Simulation summary

Q: What does r²SCAN+rVV10 give for Pb₃IF₅ [#129] (remark: without LO-TO splitting)?
A: The top optical phonon is 336 cm⁻¹.

Task: estimate the DFT-r2SCAN result for Pd4Be3 [I4/mmm].
Answer: volume 11.7 Å³ per atom

Task: estimate the r²SCAN+D4 result for GaSe [P-3m1].
Answer: net moment 0.00 μB per atom

Q: What does DFT-r2SCAN give for K₂PdBr₆ [#225]?
A: The field gradient Vzz at Br is 54.81 10²¹ V/m², the asymmetry η of the gradient at Br is 0.00, the quadrupole resonance frequency of ⁷⁹Br is 204.6 MHz and the quadrupole coupling of ⁷⁹Br is 409.1 MHz.

Q: What does DD-RSH-CAM with spin-orbit coupling give for Rb₂SnI₂Br₄ [#87]?
A: The calculated band gap is 2.89 eV.

Task: estimate the DFT-r2SCAN result for KAsSe2 [C2/c].
Answer: density 3.50 g/cm³, energy above competing phases 26 meV/atom and cohesive energy 2.89 eV/atom

Q: What does DFT-PBEsol give for ScWC₂ [#176]?
A: The density is 9.60 g/cm³ and the states at Fermi level is 0.42 per eV per atom.

Task: estimate the DFT-HSE06 result for rhombohedral Ba₂BiSbO₆ (remark: without LO-TO splitting).
Answer: top optical phonon 700 cm⁻¹

Q: What does DFT-PBEsol give for Mg₃Pd₄Sb₄ [#215]?
A: The energy of formation is -0.48 eV per atom.

Task: estimate the BEEF-vdW against the same mixture result for RuOsIrBe [#99] (compare: mixture).
Answer: energy in BEEF-vdW above the mixture of its competing phases 95 meV per atom

Task: estimate the DFT-r2SCAN result for BaBi₂ [#227].
Answer: volume 36.6 Å³ per atom

Q: What does G0W0@r²SCAN give for hexagonal MoTe₂ (start: r²SCAN)?
A: The least direct gap by G0W0 from r2SCAN is 1.31 eV and the excess of the least direct gap over the band gap by G0W0 from r2SCAN is 0.32 eV.
In experiments on MoTe2 (P63/mmc), the smallest direct gap is 1.06 eV (spectroscopic ellipsometry).